Computed values

Pb2Sn8Se5Te5 (space group P1), As substituting for Te (site 2 of 5), 1 in 10 by HSE06 -> substitution energy 0.55 eV
TiRuNiAl (space group F-43m), neutral Al_Ti center, 32-atom cell by BLYP -> density of states within about 0.4 eV of the Fermi level 0.649 states/eV per atom
NiB (space group I41/amd) by LDA (remark: doubtful: it includes the strain energy of another functional's geometry) -> energy of formation -0.29 eV/atom; vs experiment: NiB (Cmcm): formation enthalpy = -46 kJ/mol (quoted from thermochemical reference data)
Ba4SrCa2 (space group R-3m), Ta_Ca center, 12.5% Ta by r2SCAN+SOC -> density of states within about 0.4 eV of the Fermi level 1.361 states/eV per atom
Ruddlesden-Popper Sr3Mn2O7, Re_Mn center, 1 in 8 by r2SCAN+rVV10 (remark: not the ground state; doubtful: it includes the strain energy of another functional's geometry) -> substitution energy 0.30 eV
Zr2Ir2CoNiAl2 (space group P-4m2) by GGA-PBEsol -> net moment 0.14 μB/atom
LuCu2Si2 (space group I4/mmm), neutral Vac_Si center, 25-atom cell, from the pure elements by GGA-PBEsol -> defect formation energy 2.17 eV
HfGeTe(1 0 0) surface (space group P4/nmm), 9.6 Å film by SOGGA (remark: doubtful: it includes the strain energy of another functional's geometry) -> surface energy 1.45 J/m2
Pb7S5Se2 (space group P-1) by SevenNet-l3i5 (machine-learned potential) (remark: without LO-TO splitting) -> top optical phonon 208 cm-1
scheelite-type HfGeO4, Cr_Ge center, 1 in 4 by N12 -> net spin moment of the cell 2 μB, largest spin moment on one atom 1.728 μB
Sc3Ru2Ga (space group P4/mmm) by PET-MAD-S 1.6 (machine-learned potential) -> elastic constant C44 49.20 GPa, Poisson's ratio (Hill average) 0.274, longitudinal speed of sound in a polycrystal 5.414 km/s, transverse speed of sound in a polycrystal 3.021 km/s, elastic Debye temperature 389.0 K
ordered Sn0.25Si0.25Ge0.5 (space group Pm) by optB88-vdW -> computed gap between filled and empty levels 0.000 eV
Nb2CSb (space group R-3m) by r2SCAN+SOC -> computed band gap 0.00 eV
YHOS(0 1 0) surface (space group P2_1/m), 5.8 Å film by SCAN+rVV10 (remark: doubtful: it includes the strain energy of another functional's geometry) -> surface energy 0.95 J/m2
ordered Ga0.75Al0.25As0.75Sb0.25 (space group R3m), neutral Sb_As center (site 2 of 6), 48-atom cell by HISS+SOC -> computed widest gap near the Fermi level 0.534 eV, computed gap between filled and empty levels 0.534 eV
Nb4Mn6SiGe (space group P-3m1) by GGA-PBEsol -> volume 13.1 Å³/atom
Sc5NO5 (space group C2/m), neutral Vac_Sc center (site 3 of 3), 33-atom cell by r²SCAN -> density of states within about 0.4 eV of the Fermi level 0.197 states/eV per atom
Pt3Cu4 (space group C2/m), (100) surface, 10.4 Å film by EAM (force field) -> surface energy 2.31 J/m2
Mg4Ag5Bi(1 1 0) surface (space group P4/mmm), 9.5 Å film by HSE06 -> work function 3.93 eV
Cd2HgS2Se(0 1 0) surface (space group Imm2), 4.2 Å film by HSE06 -> surface energy 0.23 J/m2
LaSc3Al8 (space group P3m1), neutral Vac_Sc center (next to 12 Al, 1 La and 3 Sc), 36-atom cell by TASK -> density of states within about 0.4 eV of the Fermi level 0.484 states/eV per atom
MgY2Ag(1 1 0) surface (space group P4/mmm), 13.0 Å film by HISS -> work function 3.57 eV
Hf5MoSi4 (space group P4/m), neutral Hf_i center, 30-atom cell, from the pure elements by optB88-vdW (remark: doubtful: it includes the strain energy of another functional's geometry) -> defect formation energy 4.34 eV
PtAu15 (space group P-6m2), neutral Vac_Au center (site 3 of 5), 32-atom cell by GGA-PBEsol -> density of states within about 0.4 eV of the Fermi level 0.339 states/eV per atom